Computed values

According to PBEsol, monoclinic Cd5S4Se (space group Cm) (biaxially strained by +1% in the (010) plane) has an average electron effective mass of 0.09 m_0.

At the PBEsol level, monoclinic GdGa3O6 (space group Cm) shows an average electron effective mass of 0.27 m_0.

At the PBEsol+D3(BJ) level, orthorhombic SnSiO4 (space group Cmmm) ((001) plane strained biaxially by +2%, remaining dimensions unchanged) shows an average electron effective mass of 0.25 m_0.

According to r2SCAN+D3(BJ), beta-gallium(II) selenide (space group P63/mmc) (remark: doubtful) has an average electron effective mass of 0.34 m_0. When it is measured, the electron mass is 0.5 m_e (hexagonal, in the basal plane).

According to LAK, double perovskite Sr2AlSbO6 (+2.25% [110] uniaxial strain, lateral dimensions fixed) has an average electron effective mass of 0.31 m_0.

At the GLLB-SC level, a nanosheet of WSeTe (in-plane uniaxial ε = -1%, ⊥ shortest lattice translation) (remark: doubtful) shows an average electron effective mass of 0.51 m_0.

According to LDA, wurtzite aluminum antimonide (biaxially strained by +0.75% in the (0001) plane) has an average electron effective mass of 0.15 m_0. In the lab, unstrained AlSb (F-43m) shows an electron mass of 0.3 m_e (approximate).

According to PBEsol, rhombohedral Li2TaNbS6 (space group R3) (remark: doubtful) has an average electron effective mass of 0.32 m_0.

At the PBEsol level, wurtzite indium(III) phosphide (space group P63mc) shows an average electron effective mass of 0.05 m_0. When InP (P63mc) is measured, the electron mass is 0.078 m_e (nanostructure, along c, magneto-photoluminescence up to 29 T).

At the PBE level, tetragonal Pb2ZrHfO6 (space group P4mm) (at the lattice parameters of Pb2ZrTiO6) shows an average electron effective mass of 0.34 m_0.

According to PBEsol, M'-type yttrium tantalate ((100) plane strained biaxially by +1%, remaining dimensions unchanged) (remark: doubtful) has an average electron effective mass of 1.76 m_0.

At the GFN1-xTB (tight binding) level, trigonal WMoS3Se (space group P3m1) (biaxially strained by -1.2% in the (0001) plane) (remark: doubtful: it relaxed to a cell whose proportions differ from the given one's by over 8%) shows an average electron effective mass of 0.90 m_0.